First-principles data

When PdCaLi (Pnma, No. 62) (wavelength: 633, thickness: 10) is calculated with PBEsol, for the best-conducting or the mean polarisation, the lowest plasmon energy (best-conducting or mean polarization) is 8.79 eV.
When Ni₂SrGe (P6₃/mmc, No. 194) is calculated with r2SCAN+rVV10, the formation energy is -0.41 eV atom⁻¹.
When Mo₂Nb (I4/mmm, No. 139) is calculated with DFT (PBEsol), the formation energy is -0.10 eV atom⁻¹.
When LuLiO₂ (P4̄2₁m, No. 113) is calculated with r2SCAN meta-GGA, the crystal density is 7.79 g/cm³ and the cohesive energy Ec is 6.05 eV atom⁻¹.
We ran r2SCAN+rVV10 on LaCs₃I₄Br₂ (P4̄, No. 81) and found that its lowest optical phonon frequency is 21 1/cm and its highest phonon frequency is 171 1/cm.
We ran r2SCAN+rVV10 on Au₂SrKSb₂ (P6̄m2, No. 187) and found that its magnetization M is 0.00 μB per atom.
We ran DFT (PBEsol) on ZrSiTe (P4/nmm, No. 129) and found that its magnetization M is 0.00 μB per atom.
We ran r2SCAN meta-GGA on Nb₅PbSe₈ (C2/m, No. 12) and found that its fraction of incident solar radiation absorbed by a flat surface is 53 %, its daylight transmittance at a film thickness of 200 nm is 0.0 %, its ratio of the second-largest to the largest principal plasma energy is 0.54, its power reflection coefficient at 555 nm is 44 %, its −ε1/ε2 at 555 nm is 0.00 and its ΔR between polarizations at 555 nm is 18 points.
We ran r2SCAN+rVV10 with independent particles and HSE06's gap, where absorption reaches 1 per μm on K2S (Fm-3m) (remark: by direct transitions alone, 0.21 eV above the indirect gap) and found that its photon energy at α = 1 × 10⁴ cm⁻¹ is 3.57 eV.
We ran DFT (PBEsol) on SrPd3Zn2 (P6/mmm) and found that its resistivity of a square wire of width 8 nm at 300 K is 8.9 μΩ-cm.
We ran r2SCAN, from the optical spectrum on Ba₂N (R3̄m, No. 166) and found that its free-carrier plasma frequency ωp is 2.13 eV.
We ran r2SCAN meta-GGA on Ti₄CaN₅ (R3̄m, No. 166) and found that its V/N is 10.2 A^3/atom.
We ran HSE06 hybrid DFT on AuSbSe (Pca2₁, No. 29) and found that its calculated energy gap is 0.57 eV.
We ran HSE06 hybrid DFT on TiAgOF₃ (Pc, No. 7) and found that its calculated energy gap is 3.60 eV.
When Al₅Pd₄Si₃ (P4̄3m, No. 215) (wavelength: 585, thickness: 10) is calculated with PBEsol, from the optical spectrum, the free-carrier plasma frequency ωp is 6.16 eV.
We ran r2SCAN meta-GGA on Rb2Zn2O3 (Pbam) and found that its V/N is 18.9 A^3/atom.
When bixbyite-type Cr₂O₃ is calculated with HSE06 hybrid DFT, the V/N is 9.9 A^3/atom. Experiment gives Cr2O3 (R-3c) a volume of 9.62 Å³/atom (diffraction).
We ran HSE06 hybrid DFT on PbSnC₂N₄ (Pmc2₁, No. 26) and found that its calculated energy gap is 2.16 eV.
We ran r2SCAN meta-GGA on NbPbSe₂ (P6₃/mmc, No. 194) and found that its Drude plasma frequency calculated with r2SCAN is 4.22 eV, its r2SCAN square-wire resistivity ρ (w = 8 nm, T = 300 K) is 48.5 μΩ-cm, its phonon-limited resistivity at 77 K from the Ziman formula (r2SCAN) is 9.38 μΩ-cm, its r2SCAN relative temperature coefficient of the electron-phonon resistivity, d(ln ρ)/dT, at 300 K is 0.35 % per K, its Drude momentum relaxation time at T = 300 K calculated with r²SCAN is 6.0 fs and its r2SCAN electrical resistivity anisotropy ratio (max/min) is 2.77.
When Pd₂AgTe₃Se₃ (R3, No. 146) is calculated with DFT-LDA, the crystal density is 8.13 g/cm³ and the D(EF) is 0.58 per eV per atom.
When SnAlSrH (P3m1, No. 156) is calculated with r2SCAN+rVV10, the V/N is 22.1 A^3/atom.
When In₉Ni₂K (P6/mmm, No. 191) is calculated with r2SCAN meta-GGA, the crystal density is 6.88 g/cm³, the E_hull (compound itself excluded from the hull) is 11 meV atom⁻¹, the cohesive energy Ec is 2.84 eV atom⁻¹ and the D(EF) is 0.30 per eV per atom.
When Li₂Ge₄O₉ (Pca2₁, No. 29) is calculated with HSE06 hybrid DFT, the calculated energy gap is 4.89 eV.
When Rh₂KAs₂ (I4/mmm, No. 139) is calculated with isotropic Eliashberg theory in PBEsol, the superconducting critical temperature Tc from the isotropic Eliashberg equations is 0.0 K.